Computed values

Formula	Space group	System	observed	Theory	Result
trigonal Hg3Cd4Te6I2	P3m1, No. 156	-	-	r²SCAN	formation energy per atom -0.4 eV per atom
tetragonal In2WN4	P4122, No. 91	non-spin-polarized	-	r²SCAN	calculated density 8.51 g/cm³; E_coh 4.65 eV per atom
monoclinic Ti2CO2	Cm, No. 8	-	-	r2SCAN+rVV10	calculated density 4.27 g/cm³; E_coh 6.91 eV per atom; electronic density of states at the Fermi level N(E_F) 0.118 per eV per atom
trigonal MgPd5P4	P-3m1, No. 164	-	-	a learned potential, on a structure that the potential relaxed and DFT didn't	volume of the MLFF-optimized structure without DFT optimization 15.83 Å³/atom; E_f (MLIP energy and geometry, not DFT-relaxed) -0.346 eV per atom; MLP-predicted formation energy with respect to competing phases for a structure relaxed by the MLP only, without DFT 240 meV per atom
tetragonal GaMoO4	I41/a, No. 88	-	-	r²SCAN	bulk modulus B 273 GPa
cubic GeV2O4	Fd-3m, No. 227	start: HSE06	-	DFT (HSE06)	HSE06 generalized Kohn–Sham gap underlying the G₀W₀ calculation 2.00 eV
hexagonal Ni2Mo3O8	P63mc, No. 186	-	-	r2SCAN+U	mean atomic volume 11 Å³/atom
orthorhombic LiPN2	Pna21, No. 33	-	-	r²SCAN	formation energy per atom -1.0 eV per atom
orthorhombic HfV4O6	Pnma, No. 62	-	-	HSE	mean atomic volume 11 Å³/atom
trigonal Mo5N4	P3m1, No. 156	-	-	r²SCAN	formation energy per atom -0.5 eV per atom
hexagonal NbC	P63/mmc, No. 194	non-spin-polarized	NbC (Fm-3m): volume = 11.16 Å³/atom (diffraction)	r²SCAN	mean atomic volume 11 Å³/atom
monoclinic LiFeGa4O8	P2/m, No. 10	-	-	r2SCAN+U	formation energy per atom -2.1 eV per atom